First-principles data

rhombohedral BiBrZn2 (R3m); LDA (VWN) (remark: doubtful); mean Fermi velocity: 3.708 10⁵ m/s
monoclinic BInSb2 (Cm); DFT (r2SCAN) (remark: doubtful); mean Fermi velocity: 6.828 10⁵ m/s
tetragonal Cu2Ni (I4/mmm), in the unit cell of PtCu2; DFT (PBEsol); mean Fermi velocity: 4.106 10⁵ m/s
hexagonal MnTe (P63/mmc), (0001) in-plane biaxial strain of +3.6%; PBEsol+SOC; mean Fermi velocity: 2.877 10⁵ m/s; largest spin moment on one atom: 3.812 μB [lab value: MnTe (P63/mmc): ordered moment 4.62 μB (for Mn, at 2 K, by neutron diffraction, on a single crystal)]
tetragonal CuO2Sn (P4mm), in the unit cell of SnCdO2; r2SCAN+D3(BJ); mean Fermi velocity: 3.522 10⁵ m/s
cubic Cd3Pd (Pm-3m), in the unit cell of PdAu3; DFT-LDA; mean Fermi velocity: 12.44 10⁵ m/s
TlGaTe2 (R-3m); revPBE+D3 (remark: doubtful); mean Fermi velocity: 6.786 10⁵ m/s
ZrMoN2 (P-3m1); DFT (r2SCAN) (remark: doubtful); mean Fermi velocity: 3.284 10⁵ m/s
CsCl-type CoHf, under an applied pressure of 12 GPa; DFT (PBEsol) (remark: not the ground state); mean Fermi velocity: 4.257 10⁵ m/s; spin polarisation near the Fermi level: -5.52 %
cubic AlCoMnSi (F-43m), [111] axis strained uniaxially by +0.75%; DFT (r2SCAN); mean Fermi velocity: 3.481 10⁵ m/s
tetragonal In3Mg (P4/mmm), initial structure: P4/mmm; DFT (PBEsol) (remark: doubtful); mean Fermi velocity: 9.126 10⁵ m/s
FeCoPtNi (Pmmm), -1.6% uniaxial strain along [001]; DFT (PBEsol) (remark: doubtful); mean Fermi velocity: 3.394 10⁵ m/s; uniaxial stress, positive in tension: -3.803 GPa